Simulation summary

ScSn2 (I4_1/amd, No. 141) | r2SCAN | shear modulus 39 GPa | Young's modulus 98 GPa
CaRu2As2 (I4/mmm) | r²SCAN+rVV10 | shear modulus 62 GPa | Young's modulus 157 GPa
Al3AuTa2 (P6_3/mmc, No. 194) | r2SCAN | shear modulus 111 GPa | Young's modulus 276 GPa
Ta2ReOs (Fm-3m) | r2SCAN | shear modulus 139 GPa | Young's modulus 362 GPa
Zr2N2S (P-3m1) | r2SCAN | shear modulus 85 GPa | Young's modulus 218 GPa
CdHg3Te4 (P-43m, No. 215) | r²SCAN+rVV10 | shear modulus 13 GPa | Young's modulus 36 GPa
ErGaPd (Pnma, No. 62) | r2SCAN | shear modulus 27 GPa | Young's modulus 74 GPa
Ti2PbC (P63/mmc) | PBEsol | shear modulus 83 GPa | Young's modulus 205 GPa
InSc (P4/mmm, No. 123) | r2SCAN | shear modulus 39 GPa | Young's modulus 100 GPa
Al2Cu2SeTe3 (C2, No. 5) | r²SCAN+rVV10 | shear modulus 28 GPa | Young's modulus 73 GPa
spinel cadmium gallium oxide (Fd-3m, No. 227) | r2SCAN | shear modulus 59 GPa | Young's modulus 159 GPa
magnesium silver antimonide (MgAgSb) (F-43m, No. 216) | r2SCAN | shear modulus 21 GPa | Young's modulus 57 GPa; vs experimental value: MgAgSb (I-4c2): Young's modulus = 55 GPa (polycrystal, nanostructure, indentation)
Ba4Mo3O10 (I4/mmm, No. 139) | r2SCAN | shear modulus 72 GPa | Young's modulus 187 GPa
Mn3Fe3Ga2 (Pmmm) | r2SCAN | shear modulus 64 GPa | Young's modulus 163 GPa
LiNbO3-type lithium metatantalate | r²SCAN+U | shear modulus 92.8 GPa | Young's modulus 226 GPa; vs experimental value: shear modulus = 92.02 GPa (trigonal, 298 K, Hill average of measured adiabatic single-crystal elastic constants), Young's modulus = 200 GPa (approximate value)
BaIn2Te4 (Cccm, No. 66) | r²SCAN+rVV10 | shear modulus 14 GPa | Young's modulus 36 GPa